## AgAlSnTe4 [I-4, tetragonal]
HSE06 hybrid DFT results
calculated minimum direct energy gap: 1.586 eV

## CdAlNO [Pmc21, orthorhombic]
HSE06 hybrid DFT results
calculated minimum direct energy gap: 2.734 eV
hole conductivity effective mass (directional harmonic mean): 1.024 m₀

## UO3 [P6/mmm]
r2SCAN+rVV10 results
calculated minimum direct energy gap: 0.634 eV
expt.: UO3 (P21): band gap 2.17 eV (experimental value quoted from Idriss)

## C10H8BCl2N2 [P-1, triclinic], at 2 GPa
r2SCAN+D3(BJ) results
remark: doubtful: the cell isn't fully relaxed
calculated minimum direct energy gap: 0.231 eV

## tetragonal SrTiO3 [I4/mcm, tetragonal], -0.75% biaxial strain in the (110) plane
HSE06 hybrid DFT results
calculated minimum direct energy gap: 3.354 eV
strain energy: 1.993 meV/atom
average in-plane normal stress (+ tensile, − compressive): -3.108 GPa
expt.: unstrained SrTiO3 (perovskite, I4/mcm): band gap 3.26 eV (single crystal, 3 K, optical absorption)

## Pb4SnSe2Te3 [Imm2], +4.5% biaxial strain in the (010) plane, other dimensions held
r2SCAN meta-GGA results
calculated minimum direct energy gap: 0.898 eV

## CaSrZr2O6 [I-42m], at 4 GPa
GW (G0W0@HSE06) results
calculated minimum direct energy gap: 6.066 eV

## KCa2BiO5 [Immm]
DD-PBE0 results
calculated minimum direct energy gap: 4.001 eV

## InGaB2As4 [Cm, monoclinic], at 5 GPa
r2SCANh results
calculated minimum direct energy gap: 0.988 eV
median energy of optical excitations: 5.085 eV

## InCl [Fm-3m, cubic]
HSE06 hybrid DFT results
calculated minimum direct energy gap: 2.194 eV

## InGa3PNAs2 [Pmm2, orthorhombic]
HSE06 hybrid DFT results
calculated minimum direct energy gap: 0.516 eV

## γ-Ba4Ta2O9 [P63/m, hexagonal]
B1WC results
calculated minimum direct energy gap: 5.550 eV

## SeS [P1, triclinic], +1% biaxial strain in the (001) plane
DSH results
calculated minimum direct energy gap: 3.439 eV

## BiZnPTe [R-3m, rhombohedral], -0.5% biaxial strain in the (0001) plane
rev-vdW-DF2 results
calculated minimum direct energy gap: 0.401 eV

## MgZn3Hg2Te6 [C2, monoclinic], +0.8% biaxial strain in the (001) plane
HSE06 hybrid DFT results
calculated minimum direct energy gap: 1.414 eV
strain energy: 0.606 meV/atom
average in-plane normal stress (+ tensile, − compressive): 0.405 GPa

## Mg2CdS2Te [Cmc21, orthorhombic]
r2SCAN meta-GGA results
calculated minimum direct energy gap: 2.774 eV

## Ga2SeSTe [Cc, monoclinic]
HSE06 hybrid DFT results
calculated minimum direct energy gap: 2.874 eV
median energy of optical excitations: 6.000 eV

## CS14 [R-3m, rhombohedral]
RS-DDH results
calculated minimum direct energy gap: 4.659 eV

## rock-salt ZnO [Fm-3m], -0.75% uniaxial strain along [001]
HSE06 hybrid DFT results
calculated minimum direct energy gap: 3.913 eV
strain energy: 0.232 meV/atom
stress along the uniaxial loading direction (positive for tension): -1.092 GPa
expt.: unstrained ZnO (P63mc): band gap 3.37 eV (300 K)

## Rb2AsSnH [P21/m, monoclinic]
PBEsol+D3(BJ) results
calculated minimum direct energy gap: 0.362 eV

## hexagonal BaF2, at 16 GPa
r2SCAN+D3(BJ) results
calculated minimum direct energy gap: 6.639 eV
expt.: BaF2 (Fm-3m) at ambient pressure: smallest direct gap 11.0 eV (far-UV reflectance)

## ordered Mo0.75W0.25S2 [Imm2, orthorhombic]
HSE06+D3(BJ) results
calculated minimum direct energy gap: 2.012 eV
hole conductivity effective mass (directional harmonic mean): 0.668 m₀

## CuNb13O33 [C2/m, monoclinic], +4.5% biaxial strain in the (100) plane
CAM-B3LYP results
remark: doubtful: the k-mesh, or the interpolation on it, may be too coarse
calculated minimum direct energy gap: 6.118 eV

## Li2Ge4O9 [Pca21, orthorhombic]
HSE06 hybrid DFT results
calculated minimum direct energy gap: 4.914 eV

## Tl3AsSe3 [R3m, rhombohedral], +0.75% uniaxial strain along [1-100]
DFT (PBEsol) results
calculated minimum direct energy gap: 0.291 eV
expt.: unstrained Tl3AsSe3 (R3m): band gap 1.3 eV

## ordered MgSe0.125Te0.875 [Pmm2, orthorhombic], +4.5% uniaxial strain along [010], other dimensions held
HSE06 hybrid DFT results
calculated minimum direct energy gap: 2.772 eV
hole conductivity effective mass (directional harmonic mean): 0.481 m₀
strain energy: 11.97 meV/atom
stress along the uniaxial loading direction (positive for tension): 2.536 GPa

## Sb2AsS2 [C2/m, monoclinic], +4.5% biaxial strain in the (100) plane
MN12-SX results
calculated minimum direct energy gap: 0.983 eV

## ordered Ga0.4Al0.6N [C2/m, monoclinic]
evGW0@r2SCAN results
calculated minimum direct energy gap: 4.575 eV
expt.: Ga0.4Al0.6N (alloy, wurtzite, P63mc): band gap 4.72 eV (film, 295 K, optical transmission)

## ScAuSe2 [R-3m, rhombohedral]
HISS results
calculated minimum direct energy gap: 2.346 eV

## ordered Ta1.5Nb0.5O5 [P1, triclinic], -3% uniaxial strain along [100]
evGW0@r2SCAN results
calculated minimum direct energy gap: 4.776 eV

## Li3AcSb2 [P-3m1, trigonal], on the lattice of Li3AcBi2
HSE06 hybrid DFT results
calculated minimum direct energy gap: 1.332 eV

## Sc3BN4 [P-6m2, hexagonal]
HSE06 hybrid DFT results
calculated minimum direct energy gap: 1.402 eV